Calculated properties

Formula; Symmetry; System; measured; Theory; Remark; Result
Fe2CoNi3; No. 65; -; -; MACE-MPA-0 (machine-learned potential); -; volume 11.3 Å³ per atom
Sn5Pb3Se8; Cm; -; -; DFT-HSE06; -; calculated band gap 1.01 eV
β-magnesium molybdate; No. 12; Pb_Mo defect (site 1 of 2), on 1 of 4 sublattice sites; -; DFT-PBEsol; -; "net spin moment of the cell 2 μB; largest spin moment on one atom 0.638 μB"
Fr2VBr6; No. 225; Ga_V defect, on 1 of 4 sublattice sites; -; DFT-PBEsol; -; substitution energy 0.96 eV
yttrium nickelate(100) slab; No. 62; t_film = 8.2 Å; -; r2SCAN+rVV10; -; work function 5.75 eV
HZn2BO4; No. 4; Fe_Zn defect (site 2 of 2), on 1 of 8 sublattice sites; undoped HZn2BO4 (P21): band gap = 5.33 eV (powder, 295 K, diffuse reflectance); DFT-HSE06; -; "calculated widest gap near the Fermi level 2.584 eV; calculated gap between filled and empty levels 2.584 eV; net spin moment of the cell 4 μB; largest spin moment on one atom 3.472 μB"
MgZnO2; No. 10; N_O defect (next to 4 Mg and 2 Zn), on 1 of 16 sublattice sites; -; DFT-PBEsol; -; substitution energy 5.15 eV
Y6GaBi2; P-62m; neutral Y vacancy (11-fold site), 27-atom cell; -; DFT-PBEsol; -; density of states within about 0.4 eV of the Fermi level 1.329 states/eV per atom
monteponite (cadmium oxide); -; (001)-oriented surface, t_film = 16.5 Å; bulk CdO (Fm-3m): optical gap = 2.3 eV; DFT-PBEsol; -; calculated band gap 0.00 eV
Pd7InSb2As2; C2/m; -; -; r2SCAN+D3(BJ)-ATM; -; density of states within about 0.4 eV of the Fermi level 0.328 states/eV per atom
Sr2Ag4Zn3In; No. 21; Hg_Zn defect (8-fold site), on 1 of 9 sublattice sites; -; DFT-r2SCAN; -; "lattice constant a 6.368 Å; lattice constant b 6.392 Å; lattice constant c 11.20 Å; mean distance from the doped site to its 8 nearest neighbours 3.078 Å; change in volume per atom 1.078 %"
nickel trifluoride(11-20) slab; No. 148; t_film = 9.6 Å; -; DFT-r2SCAN; doubtful: the cells may be in different spin or electronic states, so their differences needn't come from the stated change; surface energy 0.85 J/m²
K2HgSeTe; No. 11; -; -; r2SCAN+D3(BJ)-ATM; -; hole mass (harmonic mean over directions) 0.379 m_e
KNaLaTaO5; No. 129; Ti_Ta defect, on 1 of 4 sublattice sites; -; DFT-HSE06; -; "calculated widest gap near the Fermi level 3.860 eV; calculated gap between filled and empty levels 0.919 eV; net spin moment of the cell 1 μB; largest spin moment on one atom 0.246 μB"
BSiPN4; No. 146; neutral V_N defect (3-fold site), calculated in a cell of 56 atoms; -; BLYP; -; "net spin moment of the cell 1 μB; largest spin moment on one atom 0.210 μB"
TiRuPtAl; P4mm; Sc substituting for Ti, 1 in 8; -; DFT-PBEsol; -; density of states within about 0.4 eV of the Fermi level 0.509 states/eV per atom